DFT results

monoclinic La(OH)<sub>3</sub>·H<sub>2</sub>O (Pm) by r2SCAN+D4 -> volume 9.1 Å³ per atom
orthorhombic MnMo<sub>2</sub>O<sub>6</sub> (Pnnm) by r2SCAN+U -> volume 11.4 Å³ per atom
orthorhombic B<sub>2</sub>BaCuO<sub>5</sub> (Pmmm) by DFT-r2SCAN -> volume 13.2 Å³ per atom [measured: B2BaCuO5 (C2): volume = 13.04 Å³/atom (diffraction)]
cubic Cs<sub>2</sub>CuF<sub>6</sub>Tl (Fm-3m) by DFT-r2SCAN -> volume 18.4 Å³ per atom
tetragonal Ir<sub>2</sub>LaP<sub>2</sub> (I4/mmm) by DFT-PBE -> volume 18.2 Å³ per atom
monoclinic B<sub>6</sub>LaMn<sub>12</sub> (C2/m), spin polarization neglected by DFT-r2SCAN -> volume 10.0 Å³ per atom
NiGeAs2O6 (R3) by r2SCAN+rVV10 -> volume 12.8 Å³ per atom
tetragonal Cl<sub>4</sub>PtRb<sub>2</sub> (P4/mmm) by r2SCAN+rVV10 -> volume 31.1 Å³ per atom
monoclinic CoO<sub>2</sub>Rb (C2) by r2SCAN+U -> volume 16.4 Å³ per atom
triclinic Fe<sub>5</sub>O<sub>12</sub>Ti<sub>3</sub> (P1) by DFT-r2SCAN -> volume 10.2 Å³ per atom
ScGaF6 (R-3) by DFT-r2SCAN -> volume 13.4 Å³ per atom
monoclinic AlGa<sub>3</sub>N<sub>4</sub> (Pm) by DFT-r2SCAN -> volume 11.1 Å³ per atom
monoclinic Al<sub>2</sub>Te<sub>3</sub> (Cc) by r2SCAN+rVV10 -> volume 31.9 Å³ per atom
orthorhombic Fe<sub>4</sub>PrSi<sub>2</sub> (Cmmm) by DFT-PBE -> volume 14.7 Å³ per atom
monoclinic Cu<sub>2</sub>Fe<sub>4</sub>O<sub>9</sub>Tl<sub>4</sub> (C2) by DFT-r2SCAN -> volume 16.5 Å³ per atom
orthorhombic CaPdSr (Pnma) by DFT-r2SCAN -> volume 29.8 Å³ per atom
orthorhombic CoH<sub>5</sub>Rb<sub>2</sub> (Fmm2) by DFT-r2SCAN -> volume 18.6 Å³ per atom
tetragonal BrN<sub>2</sub>SnTh<sub>2</sub> (P4/nmm) by DFT-r2SCAN -> volume 22.7 Å³ per atom
triclinic Fe<sub>6</sub>Li<sub>7</sub>O<sub>13</sub> (P1) by DFT-HSE06 -> volume 8.9 Å³ per atom
orthorhombic CLi (Immm) by DFT-PBE -> volume 11.8 Å³ per atom [measured: volume = 11.99 Å³/atom (diffraction)]
orthorhombic C<sub>2</sub>CrO<sub>7</sub>Rb<sub>3</sub> (Cmmm) by r2SCAN+U -> volume 15.0 Å³ per atom
monoclinic BaS<sub>2</sub>Sn (Cc) by r2SCAN+rVV10 -> volume 29.5 Å³ per atom [measured: BaS2Sn (P21/c): volume = 28.57 Å³/atom (diffraction)]
LuMg (Fd-3m) by DFT-r2SCAN -> volume 25.9 Å³ per atom [measured: LuMg (Pm-3m): volume = 25.33 Å³/atom (diffraction)]
KIr2Cd3In6 (P6/mmm) by DFT-r2SCAN -> volume 24.2 Å³ per atom